DFT results

L12 Co<sub>3</sub>Ta, biaxially strained by +1.5% in the (001) plane by DFT-r2SCAN (remark: without LO-TO splitting) => maximum zone-center phonon frequency (no LO-TO splitting) 271 1/cm
V<sub>2</sub>CaO<sub>6</sub> (space group C2/m) by DFT-r2SCAN (remark: without LO-TO splitting) => maximum zone-center phonon frequency (no LO-TO splitting) 1001 1/cm [measured: highest zone-centre phonon 958 cm⁻¹ (powder, Raman spectroscopy)]
MgSc2SeS2Te (space group P1) by DFT-r2SCAN (remark: without LO-TO splitting) => maximum zone-center phonon frequency (no LO-TO splitting) 339 1/cm
Be<sub>2</sub>Sn<sub>2</sub>P<sub>3</sub>Bi (space group C2) by PET-MAD-S 1.6 (machine-learned potential) (remark: without LO-TO splitting) => maximum zone-center phonon frequency (no LO-TO splitting) 550 1/cm
K<sub>6</sub>O<sub>2</sub>S (space group P-31m), at 3 GPa by DFT-HSE06 (remark: without LO-TO splitting) => maximum zone-center phonon frequency (no LO-TO splitting) 340 1/cm
NaYSTe (space group R3m) by PET-MAD-S 1.6 (machine-learned potential) (remark: without LO-TO splitting) => maximum zone-center phonon frequency (no LO-TO splitting) 257 1/cm
pyrochlore Nb<sub>2</sub>Cd<sub>2</sub>O<sub>7</sub> by DFT-r2SCAN (remark: without LO-TO splitting) => maximum zone-center phonon frequency (no LO-TO splitting) 889 1/cm
CsZn4BiAs2 (space group P4/mmm), at 2 GPa by PET-OMAD-S (machine-learned potential) (remark: without LO-TO splitting) => maximum zone-center phonon frequency (no LO-TO splitting) 229 1/cm
RhAlF<sub>6</sub> (space group R-3) by DFT-r2SCAN (remark: without LO-TO splitting) => maximum zone-center phonon frequency (no LO-TO splitting) 658 1/cm
hexagonal perovskite VCsCl<sub>3</sub> by DFT-PBEsol (remark: not the ground state; without LO-TO splitting) => maximum zone-center phonon frequency (no LO-TO splitting) 328 1/cm
PtTi<sub>2</sub> (space group I4/mmm) by DFT-HSE06 (remark: without LO-TO splitting) => maximum zone-center phonon frequency (no LO-TO splitting) 346 1/cm
LaYGe2 (space group Amm2) by SevenNet-l3i5 (machine-learned potential) (remark: without LO-TO splitting) => maximum zone-center phonon frequency (no LO-TO splitting) 167 1/cm